Q: What does r2SCAN meta-GGA give for Mn₂SeSO₈ [Amm2] (spin polarization neglected)?
A: The unit cell dimension a is 5.446 Å, the cell parameter along the b axis is 5.915 Å, the ρ_calc is 4.450 g/cc and the mean NN distance is 1.637 Å.

Q: What does PBE+D3 give for CuSrSb [F-43m]?
A: The enthalpy of formation is -0.53 eV atom⁻¹.

Q: What does DFT (PBEsol) give for PbTiCSn [P3m1]?
A: The enthalpy of formation is 0.53 eV atom⁻¹.

Task: estimate the DFT (PBEsol) result for 14H-SiC [P3m1] (external pressure of 7.5 GPa).
Answer: average volume per atom 10.0 A^3/atom
When SiC (P3m1) at ambient pressure is measured, the volume is 10.35 Å³/atom (diffraction).

Task: estimate the DFT (PBEsol) result for NaSbTe₂ [P3m1].
Answer: elastic stiffness c44 3.26 GPa

Task: estimate the DFT (PBE) result for La2O3 [P6/mmm] (started as P321).
Answer: relative energy E_rel (reference: Ia-3 structure) 233.4 meV/atom

Q: What does PBE+D3(BJ) give for γ-InSe (uniaxially strained by -2% along [11-20])?
A: The average volume per atom is 29.0 A^3/atom.

Q: What does HSE06 hybrid DFT give for WTiCN [P3m1]?
A: The calculated E_g is 0.00 eV.

Task: estimate the DFT (PBEsol) result for NiAs-type ScTe [P63/mmc] (+1% biaxial strain in the (0001) plane).
Answer: D(E) averaged from about 0.2 eV below to about 0.2 eV above E_F 0.752 states/eV per atom, strain energy E_s 1.028 meV/atom and average in-plane stress (tensile positive) 0.619 GPa

Q: What does DFT (PBE) give for WMo [Cmme] (-1% biaxial strain in the (010) plane)?
A: The average volume per atom is 15.8 A^3/atom.

Task: estimate the rev-vdW-DF2 result for SnPbS₃ [R3m].
Answer: D(E) averaged from about 0.2 eV below to about 0.2 eV above E_F 0.155 states/eV per atom

Task: estimate the DFT (PBEsol) result for a two-dimensional (2D) nanosheet of MoWS₄.
Answer: ionization potential (IP) 5.83 eV